trigonal CdHgZn$_{4}$S$_{6}$ (#156) / r2SCAN-L / volume: 21.7 Å³ per atom
alpha-VIr, uniaxial strain ∥ [010]: -2.4% / r²SCAN / lattice constant a: 5.807 Å / lattice constant b: 6.566 Å / lattice constant c: 2.824 Å / density: 15.00 g/cm³ / mean distance to the nearest neighbour: 2.476 Å / shortest distance from Ir to its first shell of neighbours: 2.617 Å [experiment: VIr (Cmmm): a = 5.791, b = 6.756, c = 2.796 Å (diffraction, on the paper's own axes)]